Calculated properties

ScOs₅Al₇ (space group I4mm, No. 107)
functional: r2SCAN, from the Fermi surface
average unscreened plasma frequency: 3.12 eV

CsLa₈Au₂Ge₂As₅Te₂ (space group P3̄m1, No. 164)
functional: r2SCAN+rVV10
volume per atom: 30.7 A^3/atom

LaPd6Sn (space group P4/mmm)
functional: r²SCAN
bulk modulus K: 139 GPa

zinc-blende AlP (space group F4̄3m, No. 216)
functional: r²SCAN
ΔHf: -0.75 eV/atom
measured: formation enthalpy = -164.5 kJ/mol (298 K, relative to white phosphorus)

Mg₁₆Hf₁₆PN₃₁ (space group Fmm2, No. 42), (010) facet
functional: r²SCAN
surface energy per unit area: 1.10 J m⁻²

Cs₂Sb₂TeS₃ (space group P1̄, No. 2)
functional: r2SCAN+rVV10
bulk modulus K: 17 GPa

P₂O₃ (space group P1̄, No. 2)
functional: HSE06+D3
volume per atom: 13.4 A^3/atom
measured: P2O3 (P21/m): volume = 16.60 Å³/atom (diffraction)

B₂TeO₆ (space group P3̄, No. 147)
functional: r²SCAN
shear modulus μ: 33.1 GPa
E: 77.6 GPa

Cs8Mg32Sb3As21 (space group P4mm)
functional: r²SCAN
ΔHf: -0.80 eV/atom

CaAlO(BO₃) (space group Ccc2, No. 37)
functional: r2SCAN+U, at the ground state's structure
predicted Ce³⁺ 5d level position below the host CBM: 0.74 eV

Sc₇V₉O₂₄ (space group P1, No. 1)
functional: r2SCAN+U
remark: the magnetic order is undecided
largest atomic magnetic moment: 1.57 μB
μ_0M_s: 0.47 T
magnetic energy difference ΔE = E_other − EFM (lowest-energy other order): 0.0 meV per magnetic atom

Co₅NbTe₄ (space group Cm, No. 8)
functional: r²SCAN
ΔHf: -0.02 eV/atom

Hf₂BBi₂ (space group P3̄m1, No. 164)
functional: revTPSS
density: 11.49 g/cm3
electronic density of states at the Fermi level N(EF): 0.29 per eV per atom

NiPdAs4 (space group P21/c)
functional: r2SCAN+rVV10
bulk modulus K: 129 GPa

PbCu₆MnW₈O₃₂ (space group P1, No. 1)
functional: r2SCAN+U
largest atomic magnetic moment: 4.22 μB
μ_0M_s: 0.00 T
magnetic energy difference ΔE = E_other − EFM (lowest-energy other order): -7 meV per magnetic atom

SnGe₂ (space group P3̄m1, No. 164), (011̄3) facet
functional: r²SCAN
surface energy per unit area: 0.86 J m⁻²